Computed values

DFT-r2SCAN gives AuNbN2 (space group R-3m) a calculated band gap of 0.37 eV.

HSE06+D3(BJ) predicts that ZrGeSeTe3 (space group Cmc2_1) has a calculated band gap of 0.93 eV.

DFT-HSE06 predicts that LaCuO3 (space group Pm-3m) has a calculated band gap of 0.00 eV.

DFT-r2SCAN gives ordered Cu2Zn0.5Cd0.5SiS2Se2 (space group P1) (+1% uniaxial strain along [010]) a calculated band gap of 1.13 eV.

GW (G₀W₀@HSE06) predicts that Y2CN2O2 (space group P6_3/mmc) has a calculated band gap of 5.84 eV.

r2SCANh predicts that In2Ge2S7 (space group Fd-3m) (remark: doubtful: the run may have ended in a false, metastable or unconverged electronic or spin state) has a calculated band gap of 0.21 eV.

DFT-HSE06 predicts that Co4PdNi (space group Cm) has a calculated band gap of 0.00 eV.

DFT-HSE06 gives Lu3NbO7 (space group Cmcm) (on the lattice of La3NbO7) a calculated band gap of 4.12 eV. As measured, unstrained Lu3NbO7 (alloy, Fm-3m) has a band gap of 3.8 eV (absorption edge in optical transmission).

rVV10 predicts that Xe (space group P6_3/mmc) has a calculated band gap of 5.74 eV. As measured, Xe (Fm-3m) has a band gap of 9.3 eV (exciton series limit in absorption and reflection).

B3LYP gives SrAg2GeS2Se2 (space group P1) (-1% biaxial strain in the (010) plane) a calculated band gap of 1.54 eV.

AM05 gives MgCuSTe (space group P4/mmm) (at 3 GPa) a calculated band gap of 0.00 eV.

DFT-HSE06 predicts that HAlSeO5 (space group C2/c) has a calculated band gap of 5.37 eV.

DFT-HSE06 predicts that HgWO4 (space group I4_1/a) has a calculated band gap of 3.45 eV.

DFT-r2SCAN gives RbTlIn2Cl4 (space group P2/m) a calculated band gap of 2.45 eV.

HISS gives Hf2Zr2CrN5 (space group Immm) (spins alternating (001) planes) a calculated band gap of 0.00 eV.

DFT-HSE06 gives BeZn2Se2Te (space group P3m1) (+2.25% biaxial strain in the (10-10) plane, other dimensions held) a calculated band gap of 1.40 eV.

DFT-HSE06 gives Y4P3Bi (space group Cmmm) a calculated band gap of 0.00 eV.

DFT-PBEsol predicts that Yb2O2Se (space group P-3m1) (at 3 GPa) (remark: doubtful: two programs disagree under PBEsol; 4f levels left out) has a calculated band gap of 2.03 eV.

GLLB-SC predicts that ordered PbS0.25Te0.75 (space group P4/mmm) (+1% uniaxial strain along [001]) has a calculated band gap of 0.73 eV.

DD-r2SCANH gives Sc2Ti2O7 (space group Fd-3m) (at 16 GPa) a calculated band gap of 4.18 eV.

DFT-HSE06 gives ordered Mg0.4Zn0.6S (space group Imm2) (-1% uniaxial strain along [010]) a calculated band gap of 3.70 eV.

evGW0@PBEsol gives RuO4 (space group C2/c) a calculated band gap of 5.20 eV.

DFT-HSE06 gives Ca2CuWO6 (space group C2/m) (on the lattice of Sr2CuWO6) a calculated band gap of 3.04 eV.

DFT-HSE06 predicts that Mn2HfTeO8 (space group Cmmm) (spins alternating (001) planes) has a calculated band gap of 2.70 eV.

HSE03 gives Sc2Al3SiGe (space group P-1) (+3% biaxial strain in the (001) plane) a calculated band gap of 0.00 eV.

PBEsol+D3 gives Au2In2Sb (space group P-3m1) (+1% biaxial strain in the (0001) plane) a calculated band gap of 0.00 eV.

DFT-PBEsol gives ZnN2 (space group C2/m) a calculated band gap of 0.00 eV.

HSE12s gives Hf3SSe3Te2 (space group Cm) a calculated band gap of 0.41 eV.

DFT-PBEsol gives L10 TiIr (+3.6% shear strain between [001] and [100]) a calculated band gap of 0.00 eV. As measured, unstrained TiIr (phase not stated) has a band gap of 0 eV (a metal, no gap).

DFT-r2SCAN gives BaGa2In2O7 (space group R32) a calculated band gap of 2.03 eV.

DFT-HSE06 gives Cu2Fe2TeO6 (space group C2/m) (remark: doubtful) a calculated band gap of 0.52 eV.

DFT-HSE06 gives NbAu2 (space group P6/mmm) a calculated band gap of 0.00 eV.